With AM05, we obtain for HfMo2N3 (P-3m1) an atomic volume of 10.3 A^3/atom. With PBEsol, we obtain for rhombohedral GeSi₃ (R3m) an atomic volume of 20.6 A^3/atom. With SevenNet-l3i5 (machine-learned potential), we obtain for orthorhombic O₅SV (Pnma) an atomic volume of 13.6 A^3/atom. Measurements on it find a volume of 11.70 Å³/atom (292 K, diffraction). Calculations on RuPt2NiSi2 (R-3m) (at 20 GPa) with PET-OMat-S (machine-learned potential) yield an atomic volume of 12.6 A^3/atom. Calculations on CuPt-type AsGa₂Sb with PBE yield an atomic volume of 26.9 A^3/atom. Calculations on rhombohedral Al₂AsP (R-3m) with GFN1-xTB (tight binding) yield an atomic volume of 16.8 A^3/atom. Calculations on Rh3Si2 (P-3m1) (+1% biaxial strain in the (0001) plane) with LAK yield an atomic volume of 14.4 A^3/atom. With PBEsol, we obtain for tetragonal Ba₂NbO₆Sn (P4/mmm) (at a pressure of 12 GPa) an atomic volume of 13.1 A^3/atom. With SevenNet-l3i5+D3(BJ) (machine-learned potential), we obtain for tetragonal F₄K₂Mn (I4/mmm) (biaxially strained by -0.5% in the (001) plane) an atomic volume of 16.8 A^3/atom. With LDA, we obtain for rhombohedral O₃Sc₂ (R-3c) an atomic volume of 11.2 A^3/atom. Experiment gives O3Sc2 (Ia-3) a volume of 11.96 Å³/atom (diffraction). With PBEsol, we obtain for tetragonal Al₂LiZn₂ (P4/nmm) an atomic volume of 17.3 A^3/atom. Calculations on trigonal Cd₂OS (P3m1) with optB86b-vdW yield an atomic volume of 20.7 A^3/atom. Calculations on monoclinic CoNiPt₂Si₄ (Pm) with PBE yield an atomic volume of 13.6 A^3/atom. With PBEsol, we obtain for hexagonal Cu₂Th (P6/mmm) an atomic volume of 18.6 A^3/atom. In experiments on it, the volume is 19.29 Å³/atom (diffraction). With PBEsol, we obtain for cubic Cl₆Cs₂Hf (Fm-3m) an atomic volume of 30.8 A^3/atom. Calculations on rhombohedral Cl₂CsK (R-3m) (at a pressure of 4 GPa) with MACE-MPA-0 (machine-learned potential) yield an atomic volume of 31.8 A^3/atom. Calculations on thortveitite (O₇Sc₂Si₂) (biaxially strained by +2% in the (001) plane) with PBE yield an atomic volume of 12.1 A^3/atom. In experiments on unstrained O7Sc2Si2 (C2/m), the volume is 11.47 Å³/atom (diffraction). With PBE, we obtain for orthorhombic Al₄TaZr (Imma) an atomic volume of 17.1 A^3/atom. Calculations on rocksalt CZr (Fm-3m) with MS2 yield an atomic volume of 12.9 A^3/atom. Experimentally, it has a volume of 12.98 Å³/atom (298 K, diffraction). With PBEsol, we obtain for SnGeTe2 (Cm) an atomic volume of 28.5 A^3/atom. Calculations on VCl3 (R-3) with rev-vdW-DF2 yield an atomic volume of 21.8 A^3/atom. When it is measured, the volume is 22.62 Å³/atom (diffraction). With Stillinger-Weber (force field), we obtain for wurtzite CdS (P6₃mc) (biaxially strained by +1.5% in the (0001) plane) an atomic volume of 25.4 A^3/atom. Experimentally, unstrained CdS (P63mc) has a volume of 25.12 Å³/atom (diffraction). Calculations on trigonal CdTe₂Zn (P3m1) (uniaxial strain ∥ [11-20]: -3%) with PBE yield an atomic volume of 32.4 A^3/atom. With PBE, we obtain for rhombohedral AsGa₆ (R-3m) an atomic volume of 24.1 A^3/atom.